Calculated properties

formula & symmetry & theory & remark & ω$_{max}$(Γ) [cm⁻¹] & lab value \\
\hline
GeO$_5$Sn$_3$ & P2$_1$ & r²SCANh & without LO-TO splitting & 776 & - \\
magnesium aluminum oxide spinel & - & r²SCAN & without LO-TO splitting & 769 & highest zone-centre phonon 768 cm⁻¹ (cubic spinel, single crystal, confocal Raman) \\
Li$_2$N$_2$Ti & P$\bar{3}$m1 & r²SCAN & without LO-TO splitting & 699 & - \\
rhombohedral aluminium carbide & - & HSE06 & without LO-TO splitting & 890 & highest zone-centre phonon 864 cm⁻¹ (the highest of six Raman-active modes, at room temperature, by Raman spectroscopy, on a powder) \\
AsBeLi & F$\bar{4}$3m & r²SCANh & without LO-TO splitting & 439 & - \\
zinc antimonite (ZnSb$_2$O$_4$) & P4$_2$/mbc & r²SCAN & without LO-TO splitting & 740 & highest zone-centre phonon 676 cm⁻¹ (micro-Raman) \\
Zn4TeS3 & Pmn21 & HSEsol & without LO-TO splitting & 327 & - \\
ordered Mg$_{0.75}$Cd$_{0.25}$S & P$\bar{4}$3m & r²SCAN+rVV10 & without LO-TO splitting & 349 & - \\
BaSrZnWO6 & F-43m & HSE06 & without LO-TO splitting & 862 & - \\
CuGd$_3$O$_6$ & Amm2 & r²SCAN+U & without LO-TO splitting & 640 & - \\
B$_2$Ni$_5$O$_{10}$Zr & Pmc2$_1$ & r²SCAN+U & without LO-TO splitting & 1327 & - \\
half-Heusler CoGeNb & - & r²SCAN & without LO-TO splitting & 280 & - \\
Ag$_2$GeHgSTe$_3$ & Cm & r²SCAN+rVV10 & without LO-TO splitting & 360 & - \\
La2Be2O5 & C2/c & r²SCANh & without LO-TO splitting & 843 & - \\
Al$_2$CrLi$_2$O$_8$Sb & Cm & r²SCAN+U & without LO-TO splitting & 838 & - \\
Ca$_2$Ga$_2$O$_5$ & Ima2 & r²SCAN & without LO-TO splitting & 754 & - \\
defect chalcopyrite zinc aluminum telluride & - & r²SCANh & without LO-TO splitting & 330 & - \\
Al$_2$Ca$_3$O$_{12}$Si$_3$ & Ia$\bar{3}$d & r²SCAN & without LO-TO splitting & 1008 & - \\
BaCa$_2$O$_5$Rh & Immm & r²SCAN & without LO-TO splitting & 744 & - \\
BeTe$_4$Zn$_3$ & P$\bar{4}$3m & r²SCAN0 & without LO-TO splitting & 421 & - \\
CaNbO$_4$ & P$\bar{1}$ & HSE06 & without LO-TO splitting & 1048 & - \\
orthorhombic indium monosulfide & - & HSEsol & without LO-TO splitting & 348 & highest zone-centre phonon 317.6 cm⁻¹ (single crystal, 300 K, Raman scattering) \\
Li$_2$O$_6$SnTe & Pnn2 & HSEsol & without LO-TO splitting & 814 & - \\
Gd$_2$MgO$_4$ & Pnma & r²SCAN & without LO-TO splitting & 678 & - \\